Simulation summary

| Compound | Space group | System | Functional | Remark | Result | observed |
|---|---|---|---|---|---|---|
| MgZnO2 | #65 | (001) biaxial strain, ε = +0.75% | WC | - | computed smallest direct gap 2.027 eV | MgZnO2 (alloy, P63mc): band gap = 4.5 eV (film) |
| Mg3ZnO4 | #166 | -1% uniaxial deformation along [0001] | LDA | - | computed smallest direct gap 3.533 eV | - |
| BeAg2TiS4 | #121 | - | LDA | - | computed smallest direct gap 1.166 eV | - |
| Sr6S5Se | #12 | (001) biaxial strain, ε = +2.25% | PBEsol | - | computed smallest direct gap 2.641 eV | - |
| In4O4I3Br | #8 | - | r2SCAN+D3(BJ)-ATM | - | computed smallest direct gap 1.421 eV | - |
| divanadium pentasulfide | #11 | - | HSE06+D3(BJ) | - | computed smallest direct gap 0.384 eV; hole mass (harmonic mean over directions) 0.277 m_e | - |
| CaGe4O9 | C2 | +1% biaxial strain in the (010) plane, other dimensions held | r2SCAN+D3(BJ)-ATM | - | computed smallest direct gap 3.864 eV | - |
| Bi3S3O2 | #139 | (001) biaxial strain, ε = +2.4% | HSE06+D3(BJ) | - | computed smallest direct gap 0.749 eV; energy relative to the unstrained cell 15.00 meV/atom; mean in-plane stress, positive in tension 4.894 GPa | - |
| 10H-ZnS | P63mc | -2.4% biaxial strain in the (0001) plane | HSE06 | - | computed smallest direct gap 3.434 eV | unstrained ZnS (zincblende, F-43m): band gap = 3.7 eV (300 K) |
| Ag3As11 | #8 | (001) biaxial strain, ε = +2% | HSE06 | - | computed smallest direct gap 1.363 eV; energy relative to the unstrained cell 4.331 meV/atom | - |
| alane | #71 | - | r2SCAN+D3(BJ) | - | computed smallest direct gap 2.976 eV | AlH3 (R-3c): optical gap = 3.72 eV (powder, UV-vis diffuse reflectance absorption edge) |
| CZTSe | #121 | -2.4% uniaxial deformation along [110] | PBEsol+U | doubtful: the gap is so narrow that the bands may be crossed or inverted | computed smallest direct gap 0.026 eV | unstrained Cu2ZnSnSe4 (I-4): band gap = 1.05 eV (single crystal, electrolyte electroreflectance) |